Calculated properties

- monoclinic ordered Pt₂Pd₂Mg₀.₅Cd₀.₅ (C2/m, no. 12): HSE06 density of states within about 0.4 eV of the Fermi energy 0.596 states/eV per atom, frequency of the highest optical mode at Γ in the computed cell 301.3 1/cm
- rock-salt GaN, -1% biaxial strain in the (111) plane: PET-OMat-S+D3(BJ) (machine-learned potential) volume 9.4 Å3/atom [experiment: unstrained GaN (P63mc): volume = 11.52 Å³/atom (diffraction)]
- orthorhombic MgCdZn₄S₆ (Pmm2, no. 25): r2SCAN lowest q = 0 optical phonon frequency ν_opt (minus sign if imaginary) 45.29 1/cm, directionally averaged lattice thermal conductivity κL at 300 K 11.05 W/m-K, direction-averaged lattice contribution to the thermal conductivity at 300 K with every element isotopically pure 11.55 W/m-K
- Ba3Sc4O9 (R-3m): PBEsol directional harmonic mean hole mass ⟨1/mh*⟩⁻¹ 1.198 m_0, shear modulus (VRH average) 67.12 GPa, isotropic Young's modulus in the Voigt–Reuss–Hill (VRH) scheme 171.8 GPa, νH 0.280, speed of sound (longitudinal, polycrystalline) 6.367 km/s
- tetragonal Fr₂AgScBr₂Cl₄ (I4/mmm, no. 139): r2SCAN ΔHf -2.00 eV atom⁻¹
- trigonal ordered Mg₀.₂₅Zn₀.₇₅Se₀.₇₅Te₀.₂₅ (P3m1, no. 156): MACE-MPA-0 (machine-learned potential) (remark: without LO-TO splitting) ω_max(Γ) 280 1/cm
- tetragonal BaSr₂MgO (P4/mmm, no. 123): OFR2 density of states within about 0.2 eV of the Fermi energy 0.649 states/eV per atom
- PtIn2 (Fm-3m), +2.25% uniaxial strain along [110], other dimensions held: HSE06 density of states within about 0.2 eV of the Fermi energy 0.338 states/eV per atom, average vF 12.93 10⁵ m/s, ΔE vs. the undeformed cell 5.517 meV per atom, longitudinal stress in uniaxial tension (+) or compression (−) 3.550 GPa
- orthorhombic Zr₂PdSi₂ (Immm, no. 71): LDA ΔHf -1.02 eV atom⁻¹
- rhombohedral Ni₃C (R3̄c, no. 167), -1% uniaxial strain along [11-20]: r2SCAN lowest q = 0 optical phonon frequency ν_opt (minus sign if imaginary) 133.7 1/cm
- monoclinic ordered In₀.₂₅Ga₀.₂₅Al₀.₅Sb₀.₅As₀.₅ (Cm, no. 8), +3.6% uniaxial strain along [010], other dimensions held: M06-2X calculated min. direct gap 3.190 eV
- monoclinic SrCa₂Ga₂As₄ (C2/m, no. 12): PET-OMat-S (machine-learned potential) (remark: without LO-TO splitting) ω_max(Γ) 241 1/cm
- 1T-HfSe₂ (P3̄m1, no. 164), +1% uniaxial strain along [0001]: SCAN+rVV10 volume 25.2 Å3/atom
- monoclinic CdZn₂SeTe₂ (P2, no. 3): SCAN+rVV10 (remark: doubtful) directional harmonic mean hole mass ⟨1/mh*⟩⁻¹ 0.313 m_0
- TiNiCu (I4mm): r2SCAN-L density of states within about 0.2 eV of the Fermi energy 0.465 states/eV per atom, average vF 3.579 10⁵ m/s
- cubic HfFe₅ (F4̄3m, no. 216): PET-OMat-S (machine-learned potential) (remark: without LO-TO splitting) ω_max(Γ) 388 1/cm
- trigonal BTe (P3̄m1, no. 164): rev-vdW-DF2 volume 21.0 Å3/atom
- CdHgZn2Te4 (Cm), +1% uniaxial strain along [100]: PBEsol ΔE vs. the undeformed cell 0.587 meV per atom, longitudinal stress in uniaxial tension (+) or compression (−) 0.609 GPa
- tetragonal BaInN (P4/nmm, no. 129): PET-OMAD-S (machine-learned potential) frequency of the highest optical mode at Γ in the computed cell 550.0 1/cm
- monoclinic ordered EuHf₀.₅Zr₀.₅P₂ (P2/m, no. 10): HSE06 (remark: not the ground state) volume 22.0 Å3/atom
- scheelite-type CaMoO₄, +3% uniaxial strain along [110], other dimensions held: PET-OMAD-S (machine-learned potential) ΔE vs. the undeformed cell 4.570 meV per atom, longitudinal stress in uniaxial tension (+) or compression (−) 3.603 GPa
- RbAg2RhF6 (R-3): rVV10 (remark: doubtful: it includes the strain energy of another functional's geometry) ΔHf -1.72 eV atom⁻¹
- tetragonal TaPd₂Al (P4/mmm, no. 123), +2% biaxial strain in the (001) plane: PBEsol (remark: without LO-TO splitting) ω_max(Γ) 291 1/cm
- ZrTi3Te8 (R-3m): r2SCAN+rVV10 calculated VBM–CBM gap 0.00 eV